Computed values

Calculations on the (0001) hexagonal Cr1 Pt3 surface (space group #194) (thickness t = 4.5 Å) with HSE06 (remark: doubtful: it includes the strain energy of another functional's geometry) yield a surface energy of 1.63 J/m².
With HSE06, we obtain for the (10-10) trigonal Br6 Li1 Rb2 Rh1 surface (space group #164) (thickness t = 12.6 Å) an ionization potential of 6.36 eV.
With HSE06, we obtain for Bi_Cd in monoclinic Cd1 Cu2 S2 Se2 Si1 (space group #5) (1 out of 4) (remark: doubtful: the k-mesh, or the interpolation on it, may be too coarse) a computed widest gap near the Fermi level of 0.815 eV, a net spin moment of the cell of 0.500 μB and a largest spin moment on one atom of 0.147 μB.
Calculations on Hf_Ca in hexagonal Ca1 Co5 (space group #191) (1 out of 6) with r²SCAN yield a density of states within about 0.4 eV of the Fermi level of 0.848 states/eV per atom, a spin polarisation near the Fermi level of -69.10 %, a net spin moment of the cell of 51.06 μB and a largest spin moment on one atom of 1.939 μB.
Calculations on a film with its surfaces parallel to the (001) planes of Li1 O2 Yb1 (roughly 7 angstroms thick) with HSE06 (remark: doubtful; 4f levels left out) yield an electron affinity of 1.04 eV.
Calculations on Ge_Si in tetragonal Ca1 N2 Si1 (space group #122) (1 out of 16) with DD-r2SCANH yield a computed widest gap near the Fermi level of 6.188 eV and a computed gap between filled and empty levels of 6.188 eV. Experiment gives undoped Ca1 N2 Si1 (Pbca) an optical gap of 4.5 eV (at an unstated temperature, by diffuse reflectance).
Calculations on Al_Ru (q = 0) in cubic Al1 Co1 Ru1 (space group #216) (calculated in a cell of 24 atoms) with GGA-PBEsol yield a density of states within about 0.4 eV of the Fermi level of 0.982 states/eV per atom, a spin polarisation near the Fermi level of -3.24 %, a net spin moment of the cell of 15.41 μB and a largest spin moment on one atom of 1.602 μB.
Calculations on the (10-10) hexagonal Ca3 Ga3 Pt1 Sn2 surface (space group #189) (thickness t = 6.2 Å) with r2SCAN+SOC yield a work function of 3.57 eV.
With GGA-PBEsol, we obtain for tetragonal ordered Hf4.5Ti1.5Ga2N (space group #107) a volume of 17.0 Å³ per atom.
Calculations on the (110) surface of Hg2STe (space group I-42d) (8.8 Å film) with PBEsol+D3(BJ) (remark: doubtful: it includes the strain energy of another functional's geometry) yield a surface energy of 0.48 J/m².
With GGA-PBEsol, we obtain for orthorhombic Au6 Mg1 Pd1 (space group #69) a volume of 16.6 Å³ per atom.
Calculations on orthorhombic Ag3 Pd13 (space group #38) with r2SCAN+D3(BJ)-ATM yield a density of states within about 0.4 eV of the Fermi level of 1.326 states/eV per atom.
With vdW-DF-cx, we obtain for a two-dimensional structure of rhombohedral Ba1 I1 Pb1 (space group #166) (1 monolayer) a computed band gap of 0.00 eV.
Calculations on MgCdSSe (space group Pmn21) with rev-vdW-DF2 (remark: doubtful: it includes the strain energy of another functional's geometry) yield an energy of formation of -1.01 eV per atom.
Calculations on a two-dimensional structure of Ag1 Au1 Cl4 with WC yield a computed widest gap near the Fermi level of 0.806 eV and a computed gap between filled and empty levels of 0.806 eV.
Calculations on Pt substituting for Ag in AgGeTaO5 (space group C2/c) (1 in 4) with r²SCAN yield a lattice constant a of 6.627 Å, a lattice constant b of 9.190 Å, a lattice constant c of 7.476 Å, a mean distance from the doped site to its 7 nearest neighbours of 2.610 Å and a change in volume per atom of -1.721 %.
With v2-sregTM, we obtain for the (110) tetragonal Co1 Hf5 Zn4 surface (space group #123) (thickness t = 9.1 Å) a computed band gap of 0.00 eV.
With r2SCAN+SOC, we obtain for Zr_Ti in monoclinic Pt7 Ti1 (space group #12) (1 out of 4) a density of states within about 0.4 eV of the Fermi level of 0.789 states/eV per atom.
Calculations on vanadium replacing Mo (site 2 of 2) in rhombohedral Ca3 Mo1 O6 (space group #148) (1 out of 4) with r2SCAN+rVV10 yield a substitution energy of 1.59 eV.
With HSE06, we obtain for triclinic Au8 Ca3 Sn3 (space group #2) a density of states within about 0.4 eV of the Fermi level of 0.320 states/eV per atom.
With LDA, we obtain for a film with its surfaces parallel to the (010) planes of Rh3 Sc1 Y2 (~14 Å slab cut parallel to the {110} planes of the cubic parent structure) (remark: doubtful) a density of states within about 0.2 eV of the Fermi level of 0.602 states/eV per atom.
Calculations on Au_Pb (site 1 of 2) in orthorhombic Pb3 Se4 Sn1 (space group #65) (1 out of 12) with GGA-PBEsol yield a lattice constant a of 8.531 Å, a lattice constant b of 12.04 Å, a lattice constant c of 4.280 Å, a mean distance from the doped site to its 6 nearest neighbours of 2.923 Å and a change in volume per atom of -1.502 %.
With HSEsol, we obtain for the (110) cubic Os1 Sb1 Ta1 surface (space group #216) (thickness t = 6.5 Å) a work function of 4.37 eV.
Calculations on the (11-20) trigonal Cu2 Se2 Sr1 surface (space group #164) (thickness t = 10.3 Å) with r2SCAN+D3(BJ) yield an electron affinity of 2.50 eV.
With GGA-PBEsol, we obtain for monoclinic ordered Hf1.5Zr0.5N (space group #12) a density of states within about 0.4 eV of the Fermi level of 0.699 states/eV per atom.
Calculations on triclinic ordered SiSbTe0.5S2.5 (space group #1) with r2SCAN+D3(BJ) yield a computed band gap of 1.09 eV.
With MACE-MPA-0 (machine-learned potential), we obtain for rhombohedral Co3 Cu3 Ni1 (space group #160) an energy of formation of 0.08 eV per atom.
With GGA-PBEsol, we obtain for Au substituting for Cr in Cr3Ge (space group Pm-3n) (1 in 24) a substitution energy of 2.70 eV.
Calculations on Bi_Se (next to 4 Cd) in trigonal ordered Cd0.75Zn0.25S0.5Se0.5 (space group #156) (1 out of 8) with r²SCAN (remark: doubtful: the moment doesn't fit the electron count, so bands are partly filled on this k-mesh) yield a net spin moment of the cell of 0.780 μB and a largest spin moment on one atom of 0.251 μB.
With HSE06, we obtain for the (010) orthorhombic Al2 Si2 Sr3 surface (space group #71) (thickness t = 4.8 Å) (remark: doubtful: it includes the strain energy of another functional's geometry) a surface energy of 0.77 J/m².
Calculations on W_Ta in tetragonal Ca1 N1 O2 Ta1 (space group #140) (1 out of 8) with SOGGA yield a computed gap between filled and empty levels of 0.000 eV.
Calculations on Pd_Y (q = 0) (4-fold site) in tetragonal Pd2 Y3 (space group #127) (Pd-rich environment, 30 atoms per supercell) with r²SCAN yield a defect formation energy of -2.10 eV.